Simulation summary

## zinc-blende BP in F-43m
HSE results
remark: doubtful: it includes the strain energy of another functional's geometry
formation enthalpy: -0.49 eV atom⁻¹
observed: formation enthalpy -115 kJ/mol (give or take 0.024, from β-rhombohedral boron and white phosphorus, at 298 K, by fluorine combustion calorimetry)

## calcium zirconium oxide (CaZrO3) in R3c, no. 161
PET-OMAD-S (machine-learned potential) results
lowest optical phonon frequency at Γ (imaginary shown as negative): 173.4 1/cm
mean phonon thermal conductivity κ_ph at a temperature of 300 K: 7.917 W/m-K
phonon thermal conductivity κ_ph in the plane normal to c at room temperature: 8.007 W/m-K
κ_ph ∥ c at room temperature: 7.736 W/m-K
average lattice thermal conductivity of the isotopically pure crystal at room temperature: 7.979 W/m-K
observed: CaZrO3 (Pnma): thermal conductivity 4.6 W/(m K) (commercial dielectric ceramic grade)

## trigonal AgC2N3, +2.25% shear deformation between [0001] and [11-20]
r²SCAN results
remark: without LO-TO splitting
ω_max(Γ): 2391 1/cm

## CaScTaIr2 intermetallic in I-4m2, no. 119
rSCAN results
near-Fermi-level density of states (DOS, window half-width ≈ 0.2 eV): 0.676 states/eV per atom

## indium gallium vanadium oxide (InGaV2O8) in C2/m, no. 12
PBEsol+DMFT results
theoretical E_gap: 3.81 eV

## CuNi2Co3 in P4/mmm
LDA results
remark: doubtful: it includes the strain energy of another functional's geometry
formation enthalpy: 0.10 eV atom⁻¹

## η-Mn3N2 in I4/mmm, no. 139, (001) biaxial strain, ε = +3%
HSE results
net magnetic moment μ: 0.00 μB per atom

## Zr2PtPd intermetallic in Amm2, no. 38
MACE-MPA-0 (machine-learned potential) results
formation enthalpy: -0.87 eV atom⁻¹

## LaSeF in P-6m2, no. 187
r²SCAN results
a: 4.194 Å
unit-cell edge length c: 4.202 Å
D_calc: 6.144 g/cc
mean nearest-neighbour distance: 2.683 Å

## BaScZn in P4/mmm
OFR2 results
remark: doubtful: it includes the strain energy of another functional's geometry
formation enthalpy: 0.03 eV atom⁻¹

## TiRuCu4 in F-43m
PET-MAD-S 1.6 (machine-learned potential) results
formation enthalpy: -0.08 eV atom⁻¹

## ScPtCu intermetallic in Cmcm, no. 63
GGA-PBEsol results
ρ(300 K): 21.5 μΩ cm

## TaAl5 intermetallic in P4/mmm, no. 123
r²SCAN results
ρλ along the c-axis: 9.177 10⁻¹⁶ Ω m²

## francium cesium chloride (FrCs3Cl4) in Cmmm, no. 65
GGA-PBEsol results
static dielectric constant: 6.2

## C5H3ClN2O2 in P1, at 6 GPa
r2SCAN+rVV10 results
mean atomic volume: 9.1 Å³ per atom
observed: C5H3ClN2O2 (P1) at ambient pressure: volume 11.50 Å³/atom (100 K, diffraction)

## AgNi2InSb in P3m1
r²SCAN results
mean atomic volume: 17.0 Å³ per atom